According to DFT (LDA), In2GaAsSb2 (P-4m2, No. 115) has an atomic volume of 29.7 Å³ per atom.

At the DFT (PBEsol) level, Ag2HgPbSTe3 (Cm, No. 8) shows an atomic volume of 31.1 Å³ per atom.

At the rVV10 level, Bi4Se4ICl3 (Cm, No. 8) shows an atomic volume of 31.8 Å³ per atom.

At the DFT (PBEsol) level, Be4Te3O (P-43m, No. 215) shows an atomic volume of 17.3 Å³ per atom.

When SiC (51-layer polytype, R3m) is measured, the volume is 10.34 Å³/atom (diffraction). According to revTPSS, SiC (P3m1, No. 156) has an atomic volume of 10.3 Å³ per atom.

According to r2SCAN-L, Cd3ZnSe3Te (P3m1, No. 156) has an atomic volume of 29.1 Å³ per atom.

According to DFT (PBEsol), TaAu (P4/nmm, No. 129) has an atomic volume of 17.2 Å³ per atom.

According to DFT (r2SCAN), KLiPdO2 (C2/m, No. 12) has an atomic volume of 15.8 Å³ per atom.

When RuB2 (Pmmn) is measured, the volume is 8.97 Å³/atom (diffraction). At the HISS level, orthorhombic RuB2 shows an atomic volume of 8.7 Å³ per atom.

At the r2SCAN+D3(BJ) level, Mg5ZnSe6 (Cm, No. 8) shows an atomic volume of 25.3 Å³ per atom.

According to DFT (PBEsol), MgC2 (C2/m, No. 12) has an atomic volume of 11.9 Å³ per atom.

According to DFT (PBEsol), GeSi5N8 (F-43m) (+1.6% uniaxial strain along [111]) has an atomic volume of 8.6 Å³ per atom.

Experiment gives KSbSe2 (P-1) a volume of 30.48 Å³/atom (diffraction). According to DFT (r2SCAN), KSbSe2 (C2/c, No. 15) has an atomic volume of 33.6 Å³ per atom.

At the TM level, BaMg2SbBi (P3m1, No. 156) shows an atomic volume of 32.5 Å³ per atom.

According to r2SCAN+rVV10, CdI2-type VI2 (P-3m1, No. 164) (under uniaxial strain of -3% in the [1-100] direction) has an atomic volume of 31.8 Å³ per atom.

According to DFT (LDA), Li2MgZnBi2 (P-4m2, No. 115) has an atomic volume of 23.3 Å³ per atom.